Simulation summary

formula & symmetry & system & functional & remark & result & measured \\
\hline
trirutile-type magnesium ditantalate & - & - & GGA-PBE & doubtful: the k-points may have missed a band edge, or a crossing of bands & mean electron mass 1.33 electron masses & - \\
MgCdZnO3 & P3m1 & -0.75% uniaxial strain along [1-100] & GGA-PBE & - & mean electron mass 0.19 electron masses & - \\
tetragonal ordered Cd0.5Hg0.5Te & P-4m2 & +1% (100) biaxial strain & Stillinger-Weber (force field) & - & lowest optical phonon at the zone centre (negative if imaginary) 63.30 cm⁻¹ & - \\
tetragonal Ti2Ta2Ir5Ni & P4mm & - & PET-OMat-S (machine-learned potential) & - & elastic constant C11 189.1 GPa; elastic constant C12 299.1 GPa; elastic constant C13 160.1 GPa; elastic constant C33 407.8 GPa; elastic constant C44 68.52 GPa & - \\
orthorhombic Mo3Ru5 & Pmm2 & +3% (001) biaxial strain & BLYP & - & density of states within about 0.2 eV of the Fermi level 1.078 states/eV per atom & - \\
tetragonal yttrium orthoniobate (YNbO4) & I-4m2 & -1.2% (100) biaxial strain & MACE-MPA-0 (machine-learned potential) & - & volume 15.1 Å³ per atom & unstrained YNbO4 (C2/c): volume = 12.36 Å³/atom (diffraction) \\
ordered Mo0.5W0.5Se2 & - & nanosheet & HSE & doubtful: the k-points may have missed a band edge, or a crossing of bands & electron affinity 5.17 eV & - \\
rock-salt silver monochloride & Fm-3m & +1.5% strain along [110], no Poisson relaxation & HSE06@PBE & - & calculated band gap 2.31 eV & unstrained AgCl (Fm-3m): band gap = 3.2 eV (298 K) \\
Pt4GeSi & Pmmn & - & GGA-PBE & - & energy of formation -0.33 eV per atom & - \\
tetragonal Ru4Pt2NiAl7 & P4mm & at 4 GPa & r²SCAN & - & density of states within about 0.4 eV of the Fermi level 0.408 states/eV per atom & - \\
orthorhombic Si2GeO6 & C222 & +1% (010) biaxial strain & GGA-PBEsol & - & volume 14.7 Å³ per atom & - \\
tetragonal PbSiGe2 & P-4m2 & - & r²SCAN & - & density of states within about 0.2 eV of the Fermi level 0.056 states/eV per atom & - \\